| formula | symmetry | system | experiment | theory | remark | result |
|---|---|---|---|---|---|---|
| CsCl-type ScAl | - | - | - | revTPSS | - | formation energy from the elements -0.47 eV per atom |
| PbCl2-type thorium(IV) sulfide | - | - | formation enthalpy -626.3 kJ/mol, or -2.164 eV/atom (298 K) | PBE0 | - | formation energy from the elements -2.27 eV per atom |
| arcanite (sulfate of potash) | - | - | shear modulus 17.4 GPa, Young's modulus 44.1 GPa, Poisson's ratio 0.27 | LDA | - | polycrystalline shear modulus G 20.8 GPa; aggregate Young's modulus 53.6 GPa; polycrystalline Poisson's ratio ν 0.287; elastic tensor component C11 79.9 GPa; elastic tensor component C12 29.2 GPa; elastic tensor component C13 27.2 GPa |
| K2PdSe10 | Pbam | - | - | RPBE | it relaxed far from the starting structure | length of lattice vector a 9.734 Å; b-axis length 18.388 Å; lattice parameter c 11.707 Å |
| α-tin(II) selenide | - | - | bulk modulus 31.1 GPa (alpha-SnSe, GeS type, orthorhombic Pnma, synchrotron powder XRD in DAC) | AM05 | - | incompressibility 31 GPa |
| SbO2 | Pna21 | - | formation enthalpy -214 kcal/mol for Sb2O4 (orthorhombic, 298 K) | r²SCAN | - | formation energy from the elements -1.49 eV per atom |
| monoclinic WO3 | P21/c | on the r2SCAN structure | cohesive energy 2439.8 kJ/mol (atomisation enthalpy at 298 K) | diffusion Monte Carlo | - | cohesive energy (E_c) 6.18 eV per atom |
| Ba3Ta2Se9 | P21/c | - | band gap 1.6 eV (monoclinic Ba3TM2Se9 type, powder, 298 K, UV-vis diffuse reflectance) | r2SCANh | - | calculated band-gap energy 2.07 eV |